Compound & Symmetry & Case & Functional & Remark & Result & experiment \\
\hline
hexagonal CaPt$_{4}$Ga$_{6}$ & P-6m2 & palladium-on-platinum substitution (10-fold site), on 1 of 12 sublattice sites & r2SCAN & - & density of states within about 0.4 eV of the Fermi level 0.352 states/eV per atom & - \\
triclinic Au$_{5}$Cu$_{2}$InSn$_{8}$ & P-1 & palladium-on-copper substitution, on 1 of 4 sublattice sites & SG4 & - & density of states within about 0.4 eV of the Fermi level 0.386 states/eV per atom & - \\
orthorhombic ZrInSb$_{2}$ & Amm2 & neutral interstitial hydrogen atom, 24 atoms per supercell & r2SCAN & - & largest shift of a host atom 0.159 Å & - \\
Ti3InAl2 & P4/mmm & (110) surface, 6.1 Å film & HSE06 & - & theoretical band gap 0.00 eV & - \\
In5Ga3As8 & Pm & Sn substituting for As (site 4 of 8), 1 in 16 & HSE06 & - & theoretical gap between filled and empty levels 0.000 eV & - \\
tetragonal Ba$_{2}$SrHf$_{2}$O$_{7}$ & I4/mmm & neutral antisite strontium on the hafnium sublattice, vs. pure elements, 24 atoms/cell & BEEF-vdW & doubtful: it includes the strain energy of another functional's geometry & formation energy 9.70 eV & - \\
orthorhombic InAsS$_{3}$ & Immm & - & HSE06 & - & density 3.445 g/cm³; mean distance to the nearest neighbour 2.362 Å; lattice constant a 7.266 Å; lattice constant b 8.144 Å; lattice constant c 9.315 Å; mean distance from As to its 4 nearest neighbours 2.174 Å & - \\
orthorhombic FrNa$_{2}$P & Pmmn & (100) face, 7.4-Å-thick slab & HSE06 & - & theoretical band gap 0.22 eV & - \\
monoclinic Cs$_{2}$PtIClBr$_{2}$ & Pm & - & r2SCAN & doubtful & mean electron effective mass 0.83 electron masses & - \\
Ca2Ir2In & P4/mbm & (100) surface, 6.9 Å film & r2SCAN & - & density of states within about 0.2 eV of the Fermi level 0.627 states/eV per atom & - \\
WMo & - & (111) film, about 7 Å thick, with Ta for the outermost W & HISS & - & theoretical band gap 0.00 eV & - \\
monoclinic cesium tetrafluoroarsenite & C2 & - & WC & - & volume 20.7 Å³ per atom & CsAsF4 (P21): volume = 21.10 Å³/atom (diffraction) \\